Simulation summary

When BeBr3Cs [Cmc21, orthorhombic] is calculated with EV93, the mean electronic relative permittivity is 2.780 and the long-wavelength refractive index (mean over directions) is 1.667. When α-quartz silica [P3221, trigonal] is calculated with DFT (LDA), the mean electronic relative permittivity is 2.490, the long-wavelength refractive index (mean over directions) is 1.578 and the birefringence (extraordinary less ordinary index) is 0.010. Experiment gives it an electronic permittivity of 2.4 (α-quartz), a refractive index of 1.55 (quartz, visible range) and a size of the birefringence of 0.009 (quartz (amethyst), single crystal). We ran DFT-PBEsol on Ag2BaS3SeSi [P1, triclinic] (remark: doubtful) and found that its mean electronic relative permittivity is 7.037 and its long-wavelength refractive index (mean over directions) is 2.653. When In4O8Sn [C2/m, monoclinic] (uniaxial [001] strain of -1.6%) is calculated with DFT-PBEsol (remark: doubtful), the mean electronic relative permittivity is 4.600 and the long-wavelength refractive index (mean over directions) is 2.145. We ran DFT-PBEsol on ordered Mg0.5Hg0.25Zn0.25Te0.25Se0.75 [Pmm2, orthorhombic] (remark: doubtful) and found that its mean electronic relative permittivity is 7.556 and its long-wavelength refractive index (mean over directions) is 2.749. When BeGeP2 [I-42d, tetragonal] is calculated with DFT-PBEsol (remark: doubtful), the mean electronic relative permittivity is 10.79 and the long-wavelength refractive index (mean over directions) is 3.286. When ordered ZnS0.5Se0.25Te0.25 [Pm, monoclinic] (uniaxial [100] strain of -0.8%) is calculated with r2SCAN+D3(BJ), the mean electronic relative permittivity is 6.253 and the long-wavelength refractive index (mean over directions) is 2.501. When Ba2Br5SbSr2 [Immm, orthorhombic] is calculated with r2SCAN+D3(BJ)-ATM, the mean electronic relative permittivity is 3.917 and the long-wavelength refractive index (mean over directions) is 1.979. When LiMgRbSe2 [I-4m2, tetragonal] is calculated with DFT-r2SCAN, the mean electronic relative permittivity is 3.854, the long-wavelength refractive index (mean over directions) is 1.963 and the birefringence (extraordinary less ordinary index) is -0.081. We ran DFT-PBEsol on SrO2 [I4/mmm] and found that its mean electronic relative permittivity is 3.368, its long-wavelength refractive index (mean over directions) is 1.835 and its birefringence (extraordinary less ordinary index) is 0.066. When Cl4CsCu2Tl [I222, orthorhombic] is calculated with DFT-PBEsol, the mean electronic relative permittivity is 3.536 and the long-wavelength refractive index (mean over directions) is 1.880. When silver cyanide (AgCN) [P6mm, hexagonal] is calculated with DFT-r2SCAN, the mean electronic relative permittivity is 3.419, the long-wavelength refractive index (mean over directions) is 1.849 and the birefringence (extraordinary less ordinary index) is 0.273. In experiments on AgCN (trigonal, R3m), the refractive index is 1.685 (at 589 nm, in the basal plane). When Cu2K2S4Th [C2/m, monoclinic] is calculated with DFT-PBEsol (remark: doubtful), the mean electronic relative permittivity is 6.072 and the long-wavelength refractive index (mean over directions) is 2.464. When zinc-blende beryllium selenide (at 10 GPa) is calculated with r2SCAN+D4, the mean electronic relative permittivity is 5.732, the long-wavelength refractive index (mean over directions) is 2.394 and the birefringence (extraordinary less ordinary index) is 0.000. Experiment gives BeSe (F-43m) at ambient pressure an electronic permittivity of 6.1. When β-barium hexafluorozirconate is calculated with DFT-r2SCAN, the mean electronic relative permittivity is 2.449 and the long-wavelength refractive index (mean over directions) is 1.565. When Na2Se4SnZn [I-42m, tetragonal] is calculated with DFT-r2SCAN (remark: doubtful), the mean electronic relative permittivity is 4.987 and the long-wavelength refractive index (mean over directions) is 2.233.